Simulation summary

tetragonal TiIrCoGe (space group No. 119) | DFT (PBEsol) | G_Hill: 72.81 GPa | VRH Young's modulus: 198.0 GPa | stiffness matrix element C11: 286.4 GPa | stiffness matrix element C12: 234.8 GPa | stiffness matrix element C13: 178.2 GPa | stiffness matrix element C33: 362.0 GPa
orthorhombic Ca3SiO (space group No. 74), -1.2% uniaxial strain along [010] | HSE06 hybrid DFT | computed energy band gap: 0.5 eV; vs experiment: unstrained Ca3SiO (Imma): band gap = 0.87 eV (powder, diffuse reflectance)
tetragonal Ti4Ni4In2BiSb (space group No. 82) | HSE06 hybrid DFT | mean atomic volume: 17 A^3/atom
orthorhombic Al5As3Se3 (space group No. 25) | DFT (PBEsol) | electron effective mass m*: 0.30 m_e
tetragonal MgAl2Se4 (space group No. 121) | r2SCAN+D4 | hole conductivity effective mass (directional harmonic mean): 1.006 m_e | E − E(P-42m): 0.02 meV/atom
rhombohedral LaBiFeAlO6 (space group No. 146) | DFT (PBEsol) (remark: not the ground state; doubtful) | hole conductivity effective mass (directional harmonic mean): 2.494 m_e
monoclinic Pd2P4SO11 (space group No. 3) | MACE-MPA-0 (machine-learned potential) | K0: 32 GPa
orthorhombic Ba3Sr4O7 (space group No. 71), -3.6% uniaxial strain along [001] | optB88-vdW | computed energy band gap: 2.5 eV